{"compound": "Bi5O7Br", "space_group": "Cmce, #64", "method": "r2SCAN+rVV10", "average volume per atom [Å3/atom]": 18.7, "experimental value": "volume = 18.86 Å³/atom (293 K, diffraction)"}
{"compound": "BaRh0.25Ir0.75In2", "space_group": "Cmcm, #63", "system": "random mixed crystal", "method": "r2SCAN", "average volume per atom [Å3/atom]": 26.3}
{"compound": "SrBi2O6", "space_group": "P63/mcm, #193", "method": "r2SCAN", "average volume per atom [Å3/atom]": 16.2, "experimental value": "SrBi2O6 (P-31m): volume = 15.77 Å³/atom (diffraction)"}
{"compound": "Fe0.75Ti2.25AlC", "space_group": "Pm-3m, #221", "system": "random mixed crystal", "method": "r2SCAN", "average volume per atom [Å3/atom]": 13.8}
{"compound": "Sr2V0.75Mn0.25O4", "space_group": "I4/mmm", "system": "random alloy", "method": "r2SCAN+U", "average volume per atom [Å3/atom]": 13.3}
{"compound": "φ-AgIn2", "space_group": "I4/mcm", "method": "r2SCAN", "average volume per atom [Å3/atom]": 22.4, "experimental value": "volume = 22.17 Å³/atom (diffraction)"}
{"compound": "Zr0.9Hf0.1S3", "space_group": "P21/m, #11", "system": "random mixed crystal", "method": "r2SCAN+rVV10", "average volume per atom [Å3/atom]": 20.9}
{"compound": "Ti2Ga0.25Sn0.75C", "space_group": "P63/mmc, #194", "system": "random mixed crystal", "method": "r2SCAN", "average volume per atom [Å3/atom]": 14.6}
{"compound": "CaInI4", "space_group": "C2/m, #12", "method": "r2SCAN+rVV10", "average volume per atom [Å3/atom]": 39.0}
{"compound": "CuSc0.9Al0.1O2", "space_group": "P63/mmc, #194", "system": "random mixed crystal", "method": "r2SCAN", "average volume per atom [Å3/atom]": 12.4}
{"compound": "YCo0.25Si0.75", "space_group": "Cmcm, #63", "system": "random mixed crystal", "method": "r2SCAN", "average volume per atom [Å3/atom]": 21.8}
{"compound": "Sr0.25Ca0.75SiO3", "space_group": "P-1, #2", "system": "random mixed crystal", "method": "r2SCAN", "average volume per atom [Å3/atom]": 12.9}
{"compound": "Sr2WO5", "space_group": "Pnma, #62", "method": "r2SCAN", "average volume per atom [Å3/atom]": 13.7}
{"compound": "LuFe0.5V0.5O3", "space_group": "Pnma, #62", "system": "random mixed crystal", "method": "r2SCAN+U", "average volume per atom [Å3/atom]": 10.9}
{"compound": "ZnGa1.75Al0.25O4", "space_group": "Fd-3m, #227", "system": "random mixed crystal", "method": "r2SCAN", "average volume per atom [Å3/atom]": 10.2}
{"compound": "Ti0.5Cr1.5AlC", "space_group": "P63/mmc", "system": "random alloy", "method": "r2SCAN", "average volume per atom [Å3/atom]": 11.8}
{"compound": "ZrSnS3", "space_group": "Pnma, #62", "method": "r2SCAN+rVV10", "average volume per atom [Å3/atom]": 24.0, "experimental value": "volume = 23.63 Å³/atom (295 K, diffraction)"}
{"compound": "MgTi3N4", "space_group": "Cmmm, #65", "method": "r2SCAN", "average volume per atom [Å3/atom]": 9.5}
{"compound": "Ga2Te5 (digallium pentatelluride)", "space_group": "Cc, #9", "method": "r2SCAN+rVV10", "average volume per atom [Å3/atom]": 32.4}
{"compound": "Ni2FeO4", "space_group": "Fd-3m, #227", "method": "r2SCAN", "average volume per atom [Å3/atom]": 9.8}
{"compound": "AgIn3P2Se2", "space_group": "P-4m2, #115", "method": "r2SCAN+rVV10", "average volume per atom [Å3/atom]": 26.5}
{"compound": "ZrNi2Si2", "space_group": "I4/mmm, #139", "method": "r2SCAN", "average volume per atom [Å3/atom]": 13.6, "experimental value": "volume = 13.61 Å³/atom (diffraction)"}
{"compound": "Ba3V1.5Nb0.5O8", "space_group": "R-3m", "system": "random alloy", "method": "r2SCAN", "average volume per atom [Å3/atom]": 16.3}
{"compound": "In0.117Al0.883N", "space_group": "P63mc", "system": "random alloy", "method": "r2SCAN", "average volume per atom [Å3/atom]": 10.9}